kotulskite (palladium monotelluride) (P6_3/mmc, No. 194), biaxial ε∥ = +0.5%, (0001) plane by PET-OMat-S (machine-learned potential) → atomic volume 22.2 A^3/atom; vs measured: unstrained PdTe (P63/mmc): volume = 21.17 Å³/atom (diffraction)
TiNb3C2P2 (P3m1, No. 156) by HSE06 hybrid DFT → atomic volume 13.1 A^3/atom
SrZrAs2O8 (C2/m, No. 12) by DFT (PBEsol) → atomic volume 15.0 A^3/atom
WMo2 (P-1, No. 2), biaxial ε∥ = +1.5%, (010) plane by EAM (force field) → atomic volume 16.1 A^3/atom
Sr4CdHgAs4 (Cm, No. 8) by DFT-LDA → atomic volume 27.1 A^3/atom
Ca2Pd2Li (Immm, No. 71) by MACE-MPA-0 (machine-learned potential) → atomic volume 22.1 A^3/atom
Ga3AlPSb3 (R3m, No. 160) by mBEEF → atomic volume 26.8 A^3/atom
Sc3NiGa2Al3 (P-62m, No. 189) by PET-OMat-S (machine-learned potential) → atomic volume 17.3 A^3/atom
Sn2CuIn (P4/mmm) by r2SCAN meta-GGA → atomic volume 22.7 A^3/atom
BeZn4S5 (I-4m2, No. 119), biaxial ε∥ = +2.4%, (001) plane by r2SCAN meta-GGA → atomic volume 18.9 A^3/atom
ordered Mg0.6Zn0.4Se (I-4m2, No. 119), uniaxial strain ε = +3% along [110] by TM → atomic volume 24.6 A^3/atom
Cu2SnBr6 (R-3, No. 148) by PET-MAD-S 1.6+D3(BJ) (machine-learned potential) → atomic volume 27.2 A^3/atom
FePt2Ni (C2/m, No. 12) by DFT (PBEsol) → atomic volume 13.2 A^3/atom
Ti4W3Al (Pmmm) by MACE-MPA-0 (machine-learned potential) → atomic volume 16.0 A^3/atom
sodium tetrachlorozincate (Cmmm, No. 65) by LAK → atomic volume 23.1 A^3/atom
W4C3 (I4/mmm, No. 139) by DFT (PBEsol) → atomic volume 11.2 A^3/atom
Cs2LaBiS4 (P2/m) by DFT (PBEsol) → atomic volume 30.6 A^3/atom
TaOBr2I (C2/m) by r2SCAN+D3(BJ) → atomic volume 28.1 A^3/atom
EuOCl (R-3m) by DFT (PBEsol) → atomic volume 20.6 A^3/atom; vs measured: EuOCl (P4/nmm): volume = 17.54 Å³/atom (diffraction)
Ca3AlN3 (P4/mmm) by r2SCAN meta-GGA → atomic volume 16.2 A^3/atom
ordered Hg0.2Zn0.8S (I-4, No. 82), biaxial ε∥ = +1.6%, (001) plane by r2SCAN+SOC → atomic volume 20.9 A^3/atom
Zr2Ni2Sn (Cmmm), +1.5% biaxial strain in the (010) plane by HSE06 hybrid DFT → atomic volume 17.8 A^3/atom; vs measured: unstrained Zr2Ni2Sn (P4/mbm): volume = 17.05 Å³/atom (diffraction)
PdPt2TeS4Se (P1, No. 1) by rVV10 → atomic volume 20.5 A^3/atom
ordered In0.5Ga0.5As (Cm, No. 8), biaxial ε∥ = +1.5%, (001) plane by r2SCAN+rVV10 → atomic volume 25.7 A^3/atom
Ga2AlN2As (P3m1) by r2SCAN+D3(BJ) → atomic volume 14.2 A^3/atom
SrAu2PdGe (Imm2, No. 44) by rVV10 → atomic volume 22.2 A^3/atom
KIrF6 (R-3m) by r2SCAN meta-GGA → atomic volume 15.0 A^3/atom
BeHgZnSe3 (Imm2, No. 44) by DFT-LDA → atomic volume 21.8 A^3/atom
Hf2N2S (P-3m1, No. 164) by PET-MAD-S 1.6 (machine-learned potential) → atomic volume 14.2 A^3/atom
Sr2CdI6 (P-31m, No. 162), at 3 GPa by HSE06+D3 → atomic volume 37.3 A^3/atom
Ga3NAs2 (P3m1), +1.2% biaxial strain in the (10-10) plane by MACE-MPA-0 (machine-learned potential) → atomic volume 19.8 A^3/atom
HfPtS2Se2 (C2/m, No. 12) by r2SCAN+rVV10 → atomic volume 22.8 A^3/atom